Within r2SCAN+rVV10, a Br-for-Se substitution (Br(Se)) (next to 3 Ta) in TaWSe2Te2 (No. 156) (under +2% of biaxial strain in the (0001) plane, 1 in 8) (remark: doubtful: it includes the strain energy of another functional's geometry) is found to have a substitutional energy of -0.6 eV.

ZrSnGeSiO8 (No. 82) was studied in LAK, where its calculated VBM–CBM gap equals 3.8 eV.

A two-dimensional (2D) nanosheet of ordered W0.5Mo0.5Se2 (No. 51) (2 layers) was studied in rVV10, where its electron affinity χ equals 4.1 eV.

ordered Ga0.6In0.4Sb (11-20) (No. 160) (4.4 Å film) was studied in DFT-LDA (remark: doubtful: it includes the strain energy of another functional's geometry), where its surface formation energy equals 0.5 J m⁻².

NaCl-type barium sulfide was studied in DFT (PBE), where its lattice parameter along the a axis equals 6.445 Å, its ρ_calc equals 4.202 g/cm³, its average nearest-neighbor distance equals 3.223 Å and its mean Ba–neighbor distance (6 nearest neighbors) equals 3.223 Å. When it is measured, a = 6.35 Å (rock salt, 298 K) and the density is 4.38 g/cm³ (halite type).

A neutral Sn-on-Te antisite (Sn(Te)) (next to 2 Sn and 1 Zr) in ZrSnTe4 (No. 10) (24-atom cell) was studied in r2SCAN meta-GGA, where its electronic density of states near the Fermi level (within about 0.4 eV) equals 0.351 states/eV per atom.

InAl2GaO6 (R3) was studied in PBE+D3 (remark: doubtful: it includes the strain energy of another functional's geometry), where its alloy formation enthalpy from the R3 parent compounds InAl3O6 and InGa3O6 equals 14.22 meV/atom.

NaAlSSe (No. 160) was studied in DFT-LDA, where its lattice parameter along the a axis equals 3.602 Å, its unit-cell parameter c equals 19.83 Å, its ρ_calc equals 3.599 g/cm³, its average nearest-neighbor distance equals 2.554 Å and its minimum atomic pair distance r_min equals 2.450 Å.

Within rigid-ion Morse (force field), SiGe3O8 (P-4m2) is found to have a mean atomic volume of 20 Å³/atom.

A neutral Li monovacancy (V(Li)) in ferroelectric lithium tantalate (No. 161) (40-atom cell) was studied in DFT (PBEsol), where its average outward breathing displacement of the defect's nearest neighbours equals 0.106 Å and its greatest distance moved by any host atom equals 0.135 Å.

Within PW91, ScAl2GaO6 (No. 146) (remark: doubtful: it includes the strain energy of another functional's geometry) is found to have an alloy formation enthalpy from the R3 parent compounds Al3GaO6 and Sc3GaO6 of 32.74 meV/atom.

zirconium tetrachloride (ZrCl4) (No. 13) was studied in PET-OMat-S+D3(BJ) (machine-learned potential), where its mean atomic volume equals 28 Å³/atom. When it is measured, the volume is 27.82 Å³/atom (diffraction).

Within DFT (PBEsol), Cu2NF (No. 115) is found to have an electronic density of states near the Fermi level (within about 0.4 eV) of 0.354 states/eV per atom.

A neutral Li vacancy (next to 4 In and 4 Li) in Li2PdIn (F-43m) (32-atom cell, from the pure elements) was studied in PET-MAD-S 1.6 (machine-learned potential), where its defect formation energy equals 0.8 eV.

Within PET-OMat-S (machine-learned potential), Ni3P2Cl2 (No. 12) is found to have a lowest q = 0 optical phonon frequency ν_opt (minus sign if imaginary) of -47.85 cm⁻¹.

Within r2SCAN meta-GGA, a neutral O monovacancy (V(O)) (next to 4 La) in lanthanum stannate (La2Sn2O7) (No. 227) (44-atom cell) is found to have an average outward breathing displacement of the defect's nearest neighbours of -0.005 Å and a greatest distance moved by any host atom of 0.023 Å.

rock-salt ZrC (Fm-3m) was studied in SevenNet-0 (machine-learned potential), where its mean atomic volume equals 13 Å³/atom. When it is measured, the volume is 12.98 Å³/atom (298 K, diffraction).

A neutral Mg vacancy (site 2 of 2) in Mg2SnSiN4 (I-4) (32-atom cell, from the pure elements) was studied in DFT-LDA, where its defect formation energy equals 7.1 eV.

In2AlAsSb2 (010) (No. 44) (19.8 Å film) was studied in DFT-LDA, where its surface formation energy equals 0.5 J m⁻².

The neutral Al self-interstitial (Al(i)) in ordered In0.6Al0.4As (No. 8) (30-atom cell, from the pure elements) was studied in DFT (PBE), where its defect formation energy equals 2.8 eV.

CoNiCu (110) (No. 107) (8.7 Å film) was studied in r2SCAN meta-GGA (remark: doubtful: it includes the strain energy of another functional's geometry), where its surface formation energy equals 2.2 J m⁻².

A (10-10) slab of zincite (zinc oxide) (5.6 Å film) was studied in DFT (PBEsol), where its electron affinity χ equals 4.6 eV. Measurements on it find an electron affinity of 4.6 eV ((10-10) face).

zinc-blende ZnS (110) (No. 216) (3.8 Å film) was studied in HSE06+D3(BJ), where its electron affinity χ equals 2.8 eV. Measurements on it find an electron affinity of 3.8 eV ((110) face, photoemission ionisation energy minus band gap).

An In-for-Hg substitution (In(Hg)) in stannite-type Cu2HgGeS4 (under +1.5% of biaxial strain in the (001) plane, 1 in 4) was studied in optB88-vdW (remark: doubtful: it includes the strain energy of another functional's geometry), where its substitutional energy equals -0.4 eV.

Sr2PdO3 (100) (No. 71) (3.6 Å film) was studied in HSE06@PBE, where its electron affinity χ equals 1.2 eV.

rock-salt gallium arsenide was studied in PET-MAD-S 1.6 (machine-learned potential), where its K_0 equals 82 GPa. Experiment gives GaAs (F-43m) a bulk modulus of 74.8 GPa (single crystal, 300 K, from single-crystal elastic constants).

ordered InP0.2As0.8 (11-20) (No. 160) (8.6 Å film) was studied in DFT (PBE), where its valence band maximum below the vacuum level equals 4.9 eV.

Within PET-MAD-S 1.6 (machine-learned potential), Hf5ZrC2N4 (Cmmm) is found to have a K_0 of 219 GPa.

A two-dimensional (2D) nanosheet of Zn2PI (No. 160) (2 layers) was studied in PBE+D3(BJ), where its cleaving energy equals 0.3 J m⁻².

Within SCAN, HfTiGeSi3 (No. 5) is found to have an electronic density of states near the Fermi level (within about 0.4 eV) of 0.321 states/eV per atom.

A two-dimensional (2D) nanosheet of In3Ga3S2Se4 was studied in DFT (PBEsol) (remark: doubtful), where its valence band maximum below the vacuum level equals 6.0 eV.

fluorite-type cobalt disilicide (111) (18.4 Å film) was studied in DFT (PBEsol), where its workfunction equals 5.1 eV. In the lab, CoSi2 (Fm-3m) shows a work function of 4.4 eV.